Computed values

We ran SCAN0 on ordered Ga0.75Al0.25As0.25Sb0.75 (Pmm2) (biaxially strained by -2.4% in the (100) plane) and found that its calculated minimum direct band gap is 1.785 eV.
We ran DD-RSH-CAM+SOC on the lead lanthanum titanium oxide PbLa2TiO6 (P2_1/c) and found that its calculated minimum direct band gap is 3.553 eV.
We ran GGA-PBEsol on the magnesium aluminum bismuth oxide Mg2AlBiO6 (R3) and found that its calculated minimum direct band gap is 1.693 eV.
When Sb1 Sc1 Se1 Te2 (C2/m) is calculated with HSE12s, the calculated minimum direct band gap is 1.443 eV.
We ran GW (G0W0@PBEsol) on the scandium gallium aluminum nitride Sc3GaAl2N6 (P3m1) (same cell size and shape as In3GaAl2N6) and found that its calculated minimum direct band gap is 3.990 eV.
We ran DFT-LDA on the cadmium zinc selenide Cd2ZnSe3 (Imm2) and found that its calculated minimum direct band gap is 0.737 eV. Measurements on Cd2ZnSe3 (alloy, P63mc) find a band gap of 1.99 eV (295 K, photoluminescence).
We ran DD-r2SCANH on the zinc oxide ZnO and found that its calculated minimum direct band gap is 3.278 eV. As measured, it has a band gap of 3.3 eV (adamantine, 300 K).
We ran r2SCAN0 on Cd3ZnSe3Te (Cm) and found that its calculated minimum direct band gap is 2.258 eV.
When the strontium scandium oxide Sr3Sc2O6 (I4/mmm) (+2.4% biaxial (001) strain at constant perpendicular cell length) is calculated with vdW-DF3-opt1, the calculated minimum direct band gap is 2.634 eV.
When intermetallic RuAl2 (Fddd) (-0.75% [010] uniaxial strain) is calculated with HISS, the calculated minimum direct band gap is 1.918 eV, the energy difference ΔE with respect to the unstrained lattice is 0.837 meV atom⁻¹ and the uniaxial stress (+ tensile, − compressive) is -2.679 GPa.
When Li1 Na1 Ra1 Se4 Sn1 (I-4) (+2.4% [001] uniaxial strain) is calculated with HSE, the calculated minimum direct band gap is 2.988 eV.
We ran AM05 on Ge1 K2 Mg1 Se4 (I-42m) (biaxially strained by +1.2% in the (110) plane) and found that its calculated minimum direct band gap is 1.999 eV.
We ran HSE06+D3(BJ) on the titanium sulfide TiS3 (Cmcm) (+1.5% biaxial (010) strain at constant perpendicular cell length) and found that its calculated minimum direct band gap is 1.004 eV, its energy difference ΔE with respect to the unstrained lattice is 3.622 meV atom⁻¹ and its mean in-plane normal stress in the tension-positive convention is 2.640 GPa. As measured, unstrained TiS3 (P21/m) has a band gap of 0.9 eV (77 K, photocurrent spectroscopy).
We ran HSEsol on the copper yttrium gallium selenide Cu2YGaSe4 (I-42m) and found that its calculated minimum direct band gap is 2.196 eV.
We ran HSE on the magnesium silver tin telluride MgAg2SnTe4 (I-4) (+2.4% [100] uniaxial strain) and found that its calculated minimum direct band gap is 1.102 eV, its energy difference ΔE with respect to the unstrained lattice is 1.429 meV atom⁻¹ and its uniaxial stress (+ tensile, − compressive) is 0.581 GPa.
When Au3 P1 Se4 (Pmn2_1) is calculated with GW (G0W0@r2SCAN), the calculated minimum direct band gap is 1.140 eV.